First-principles data

GaPdNb6 (space group Pm-3) was studied in DFT-r2SCAN, where its mean atomic volume equals 17 Å^3/atom.

AuBaP (space group I-4m2) was studied in HISS, where its mean atomic volume equals 26 Å^3/atom.

Within vdW-DF2, MnMg2IBr5 (space group Cm) (ferromagnetic (010) planes stacked antiferromagnetically) is found to have a highest spin moment of any atom of 4.453 μ_B.

Al4GaY2Si (space group Amm2) (biaxially strained by +1.5% in the (001) plane, cell otherwise fixed) was studied in DFT-HSE06 (remark: doubtful), where its E_strain equals 4.097 meV per atom.

Within DFT-r2SCAN, Ni2WSi3 (space group Pmc21) ((100)-plane biaxial strain: +1.5%) is found to have a DOS near E_F (about ±0.4 eV) of 0.259 states/eV per atom, an E_strain of 4.777 meV per atom and a mean in-plane stress σ_∥ (positive = tensile) of 3.849 GPa.

Within DFT-r2SCAN, AlCuZr (space group Imma) is found to have a formation energy from the elements of -0.5 eV atom⁻¹.

rock-salt NpP was studied in OFR2, where its total magnetic moment per atom equals 1.9 Bohr magnetons per atom.

Within DFT-r2SCAN, AlIn2NAs2 (space group P-3m1) is found to have a lattice parameter along the a axis of 3.632 Å, a unit cell dimension c of 9.351 Å, a ρ of 6.536 g/cc and an average nearest-neighbour interatomic distance of 2.518 Å.

PtSnTiSe6 (space group R3) (at a pressure of 1 GPa) was studied in HSEsol, where its calculated VBM–CBM gap equals 0.5 eV.

C40 CrSi2 (space group P6222) ((0001)-plane biaxial strain: +1.5%) was studied in TASK, where its calculated min. direct gap equals 0.768 eV. Experiment gives unstrained CrSi2 (P6222) a smallest direct gap of 0.67 eV (optical absorption).

FeIn2S4 (space group I-4) (-1.5% biaxial strain in the (110) plane) was studied in DFT-r2SCAN, where its total magnetic moment per atom equals 0.6 Bohr magnetons per atom.

Within DFT-r2SCAN, HgLi2SiS3Se (space group Cm) is found to have a formation energy from the elements of -1.0 eV atom⁻¹.

Within r2SCAN+rVV10, WZrS3Se (space group Pm) is found to have a formation energy from the elements of -1.1 eV atom⁻¹.

Within evGW0@r2SCAN, LaSrF5 (space group P4/mmm) is found to have a calculated VBM–CBM gap of 9.2 eV.

Within DFT-PBEsol, α-Ga2O3 (strained +6.75% in shear between [11-20] and [1-100]) is found to have an absorption edge at α = 10 μm⁻¹ of 4.136 eV, a 589 nm reflectivity of 13.58 %, an index of refraction at 589 nm of 2.167, a k (589 nm) of 0.000, an index of refraction at 193 nm of 2.661 and a k (193 nm) of 0.504. In experiments on Ga2O3 (R-3c), the refractive index is 2.01 (film, 269 nm, at 633 nm, spectroscopic ellipsometry).

H2TeNF5 (space group P21) was studied in PBEsol+D3, where its m_h* (harmonic average over directions) equals 4.657 m₀.

Sb2Se2Te (space group R-3m) (+1% [0001] uniaxial strain) was studied in HSE06+D3, where its calculated min. direct gap equals 0.929 eV, its E_strain equals 0.151 meV per atom and its σ (uniaxial, tension positive) equals 0.223 GPa.

Pd8Mn (space group I4/mmm) ((110)-plane biaxial strain: -1%) was studied in DFT-HSE06, where its total magnetic moment per atom equals 0.8 Bohr magnetons per atom.

GaCo3Ru2 (space group Cmmm) was studied in vdW-DF-cx, where its total magnetic moment per atom equals 0.4 Bohr magnetons per atom.

Ag2SnSe2Te (space group Cmc21) (at 1 GPa) was studied in DFT-r2SCAN, where its mean atomic volume equals 29 Å^3/atom.

Sr4Ni3P (space group Pmm2) was studied in MACE-MPA-0 (machine-learned potential), where its mean atomic volume equals 26 Å^3/atom.

Sr3TiAl2O9 (space group P-3m1) (+3% uniaxial strain along [0001]) was studied in DFT-r2SCAN, where its mean atomic volume equals 11 Å^3/atom.

Within DD-PBE0, GaBr2 (space group C2/m) (at a pressure of 6 GPa) is found to have a calculated min. direct gap of 3.783 eV and a median of the energy distribution of optical transitions of 8.086 eV.

BiZnCaSb (space group I4/mmm) ((100)-plane biaxial strain: +0.5%) was studied in DFT-HSE06, where its calculated VBM–CBM gap equals 0.0 eV.